* cubic ScPb2TaO6 (space group Fm-3m), at 12 GPa: PET-MAD-S 1.6 (machine-learned potential) volume 13 Å³/atom
* MgZrPdAg (space group F-43m): WC formation energy -0.4 eV/atom
* Sr2TeSeV4O16 (space group C2/m), at 4.5 GPa: r2SCAN volume 14 Å³/atom
* InAl3PBi3 (space group Pmm2, #25): PBEsol formation energy 0.0 eV/atom
* orthorhombic-I hafnium(IV) oxide (space group Pbca, #61): AK13 mean electron effective mass 1.51 m_e
* VMoP2 (space group P3m1): r2SCAN density of states within about 0.4 eV of the Fermi level 0.495 states/eV per atom, energy relative to the P63/mmc order 52.86 meV/atom
* TiGeO4 (space group Cmmm, #65), lattice fixed to that of SnGeO4: SevenNet-0 (machine-learned potential) bulk modulus 138 GPa
* BaLaFeSnO6 (space group Pc, #7), lattice fixed to that of SrLaFeSnO6: HSE06 theoretical band gap 3.3 eV
* Ti2Si3 (space group P-4c2, #116): PBEsol volume 16 Å³/atom
* Li2AgIn (space group F-43m, #216): LDA volume 16 Å³/atom; vs experimental value: volume = 17.74 Å³/atom (diffraction)
* D019 MoCo3 (space group P63/mmc), -3% uniaxial strain along [1-100], other dimensions held: LDA density of states within about 0.2 eV of the Fermi level 1.051 states/eV per atom, largest spin moment on one atom 0.003 μB
* Cs2NaScCl6 (space group P4/mmm), P4/mmm order with 33% unlike pairs: TPSS (remark: doubtful: it includes the strain energy of another functional's geometry) energy relative to the Fm-3m order 90.05 meV/atom
* layered perovskite Sr2MoO4 (space group I4/mmm, #139), +2.4% [110]/[001] shear strain: v2-sregTM density of states within about 0.2 eV of the Fermi level 0.361 states/eV per atom
* ZrTaRu2 (space group P4/mmm, #123): PBEsol theoretical band gap 0.0 eV
* Ag3In4 (space group R-3m): PBEsol theoretical band gap 0.0 eV
* 6R-tantalum(IV) selenide, under 1.5 GPa: HSE06+D3(BJ) volume 20 Å³/atom; vs experimental value: TaSe2 (P63/mmc) at ambient pressure: volume = 21.58 Å³/atom (diffraction)
* Y4CuZn (space group P4/mmm, #123): MACE-MPA-0 (machine-learned potential) shear modulus (Hill average) 26.29 GPa, Young's modulus (Hill average) 67.36 GPa, elastic constant C11 86.76 GPa, elastic constant C12 33.48 GPa, elastic constant C13 38.80 GPa, elastic constant C33 67.95 GPa
* Sr2Ni3ZnGe4 (space group P-4m2): r2SCAN theoretical band gap 0.0 eV
* Cd3Be3SSe5 (space group Cm, #8): MACE-MPA-0 (machine-learned potential) formation energy -0.6 eV/atom
* HfTiRhCu3 (space group P4mm, #99), lattice fixed to that of HfTiRhAu3: LDA theoretical band gap 0.0 eV
* BaGe3Te4 (space group Pm, #6), biaxially strained by -0.75% in the (100) plane: B3LYP theoretical band gap 1.4 eV
* Hg2Cd6S7Se (space group P3m1, #156), biaxially strained by +1% in the (11-20) plane: HSE06 lattice constant a 4.220 Å, lattice constant c 27.62 Å, density 5.434 g/cm³, mean distance to the nearest neighbour 2.570 Å, shortest distance from Cd to its first shell of neighbours 2.561 Å, longest distance from Cd to its first shell of neighbours 2.627 Å
* Ti2CrCoPt2Al2 (space group P-4m2, #115): TM (remark: doubtful) density of states within about 0.4 eV of the Fermi level 0.450 states/eV per atom, spin polarisation near the Fermi level 51.28 %, largest spin moment on one atom 1.333 μB
* C12H12N2Te2 (space group P-1, #2), [001] axis strained uniaxially by +3%: rVV10 volume 11 Å³/atom; vs experimental value: unstrained C12H12N2Te2 (P-1): volume = 11.63 Å³/atom (93 K, diffraction)